Simulation summary

We ran HISS on InTe2 in P-3m1, No. 164 and found that its V/N is 29.8 Å³/atom. We ran hybrid DFT (HSE06) on Ta2GaInO8 in Cm, No. 8 and found that its V/N is 13.4 Å³/atom. We ran HSE06+D3 on YLiI4 in C2/m, No. 12 and found that its V/N is 39.3 Å³/atom. We ran r2SCAN+D4 on C4H6O2S2 in P-1, No. 2 and found that its V/N is 10.6 Å³/atom. In experiments on it, the volume is 10.92 Å³/atom (153 K, diffraction). When VCuO3 in Im-3, No. 204 ((111) plane strained biaxially by +0.8%) is calculated with DFT (r2SCAN), the V/N is 9.5 Å³/atom. We ran PET-OMAD-S (machine-learned potential) on A15 PdV3 in Pm-3n, No. 223 (ε_[111] = +0.5%, uniaxial) and found that its V/N is 13.4 Å³/atom. Measurements on unstrained PdV3 (Pm-3n) find a volume of 14.07 Å³/atom (diffraction). When ZnMgSc6N2 in R32, No. 155 is calculated with DFT-PBEsol, the V/N is 17.1 Å³/atom. When tungsten (ε_[111] = -2.25%, uniaxial) is calculated with PET-OMat-S (machine-learned potential), the V/N is 16.0 Å³/atom. In the lab, unstrained W (Im-3m) shows a volume of 15.85 Å³/atom (298 K, diffraction).